[PBEsol] Hf₅ReOs₄ [R-3m, rhombohedral]: E_form = -0.6 eV atom⁻¹
[r2SCAN] Mg5Ag2Sb4 [Cmm2]: E_form = -0.3 eV atom⁻¹
[rev-vdW-DF2] BaMgSn [P4/nmm, tetragonal]: E_form = -0.6 eV atom⁻¹
[r2SCAN] LiFeSi₂ [Fm-3m, cubic]: E_form = -0.1 eV atom⁻¹
[r2SCAN] LaZn₂PN₄ [I-42m, tetragonal]: E_form = -0.9 eV atom⁻¹
[r2SCAN+U] Ac₂Cu₂O₅ [Ima2, orthorhombic]: E_form = -2.4 eV atom⁻¹
[r2SCAN] AgAlSe₂ [P2₁2₁2₁, orthorhombic]: E_form = -0.7 eV atom⁻¹
[r2SCAN+rVV10] HgNbHS₂ [P-6m2, hexagonal]: E_form = -0.8 eV atom⁻¹
[r2SCANh] SrTeO₃ [Pbcn, orthorhombic]: E_form = -2.1 eV atom⁻¹
[HSE06] K₂WO₃(TeO₃) [P2₁/m, monoclinic]: E_form = -1.7 eV atom⁻¹
[r2SCAN] CrSi₁₂As₆ [R-3, rhombohedral], spin polarization neglected: E_form = 0.3 eV atom⁻¹
[r2SCAN+U] ThHfV₂O₉ [Cmc2₁, orthorhombic]: E_form = -3.1 eV atom⁻¹
[r2SCAN+rVV10] beta-SeO₂ [Pmc2₁, orthorhombic]: E_form = -0.8 eV atom⁻¹; vs lab value: SeO2 (tetragonal, P42/mbc): formation enthalpy = -225.4 kJ/mol (298.15 K)
[r2SCAN+D4] Ge₂Po₂Te₃ [R-3m, rhombohedral]: E_form = 0.1 eV atom⁻¹
[PBEsol] Sc₃O₄ [Fd-3m, cubic]: E_form = -3.4 eV atom⁻¹
[HSE06] Cu2CdGeO4 [Pmn21]: E_form = -1.0 eV atom⁻¹
[r2SCAN+rVV10] rhombohedral KNbO₃: E_form = -2.8 eV atom⁻¹; vs lab value: KNbO3 (orthorhombic perovskite, Amm2): formation enthalpy = -1336 kJ/mol (powder, 298 K, oxide melt solution calorimetry with thermochemical cycle)
[PBEsol] LiTi₄N₄ [I4/mmm, tetragonal]: E_form = -1.7 eV atom⁻¹
[rev-vdW-DF2] Sn₂AsTe [R-3m, rhombohedral]: E_form = -0.2 eV atom⁻¹
[r2SCAN] LiYSnBi [P4/nmm, tetragonal]: E_form = -0.7 eV atom⁻¹
[r2SCAN] RbMoSbO₆ [Ima2, orthorhombic]: E_form = -2.0 eV atom⁻¹
[PBEsol] NiZnAl4 [R-3m]: E_form = -0.2 eV atom⁻¹
[r2SCAN] W₅B₄C₃ [R3m, rhombohedral]: E_form = -0.2 eV atom⁻¹
[r2SCAN+rVV10] InAl2BiSb2 [P3m1]: E_form = -0.1 eV atom⁻¹
[r2SCAN] LaNF [C2/m]: E_form = -2.7 eV atom⁻¹
[r2SCAN] Ge₄Mo₃N₉ [P6₃/mmc, hexagonal]: E_form = -0.3 eV atom⁻¹
[r2SCAN] B₅PS [P6₃mc, hexagonal]: E_form = -0.3 eV atom⁻¹
[r2SCAN] Na2AlTaO5 [Cc]: E_form = -2.8 eV atom⁻¹
[r2SCAN+rVV10] In₄S₃ [Pnnm, orthorhombic]: E_form = -0.6 eV atom⁻¹
[r2SCAN] PbNd₃Sn₃TaO₁₄ [P3₁21, trigonal]: E_form = -2.7 eV atom⁻¹
[r2SCAN] Pd₆BH₃ [P31m, trigonal]: E_form = -0.1 eV atom⁻¹
[r2SCAN] SrBiCoTiO6 [P4mm]: E_form = -2.3 eV atom⁻¹